Calculated properties

hafnium orthosilicate (HfSiO4) (I4_1/amd) | PBE0 | calculated E_g 7.98 eV [experiment: HfSiO4 (amorphous): band gap = 6.0 eV]
yttrium niobate (YNbO4) (Cmmm) | HSE06 | calculated E_g 3.67 eV [experiment: YNbO4 (monoclinic fergusonite, C2/c): band gap = 4.55 eV (powder, UV-vis diffuse reflectance)]
corundum-type titanium sesquioxide, in the unit cell of Fe2O3 | revPBE | calculated E_g 0.00 eV [experiment: unstrained Ti2O3 (α, R-3c): band gap = 0.1 eV (approximate value)]
Zn3S2Se (P3m1), biaxial ε_∥ = +2%, (0001) plane | WC | calculated E_g 1.67 eV
β-germanium(IV) bromide, biaxial ε_∥ = +4.5%, (001) plane | rev-vdW-DF2 | calculated E_g 2.65 eV
Sn2CO6 (C222) | HSE06 | calculated E_g 3.51 eV
ScInN2 (P4/mmm), under uniaxial strain of -0.75% in the [001] direction | PBEsol | calculated E_g 0.62 eV
Zn2SSe (P3m1) | PBEsol | calculated E_g 1.34 eV
3R-molybdenum disulphide (R3m), biaxial ε_∥ = +0.5%, (0001) plane | HSE06@PBE | calculated E_g 1.22 eV
W2Se3Te (P3m1) | PBE+D3(BJ) | calculated E_g 0.74 eV
tetragonal germanium(IV) sulfide (I-42d) | r2SCAN+D3(BJ) | calculated E_g 2.85 eV [experiment: GeS2 (amorphous): optical gap = 3.15 eV]
stannic oxide (SnO2) (P3_221) | r2SCAN | calculated E_g 2.38 eV [experiment: SnO2 (phase not stated): band gap = 3.6 eV (macroscopic bulk)]